Ti₇Ta₂Sn₂C₆As₂ in R3̄m by r2SCAN -> average volume per atom 13 Å³/atom
La₄Zn₂NbVO₁₂ in P1̄ by r2SCAN -> average volume per atom 13 Å³/atom
mercury (Hg) in R3̄m by r2SCAN -> average volume per atom 27 Å³/atom [measured: volume = 23.35 Å³/atom (diffraction)]
ThNi₇ in P3̄m1 by r2SCAN -> average volume per atom 13 Å³/atom
Sr4As2Te in I-42d by r2SCAN+rVV10 -> average volume per atom 31 Å³/atom
Sc₉Ti₂Ta₂C₁₁ in P1̄ by r2SCAN -> average volume per atom 13 Å³/atom
Gd₂ScGaO₆ in P2₁/c by HSE06 -> average volume per atom 12 Å³/atom
(CH₄)(S₈) in Imm2 by r2SCAN+rVV10 -> average volume per atom 20 Å³/atom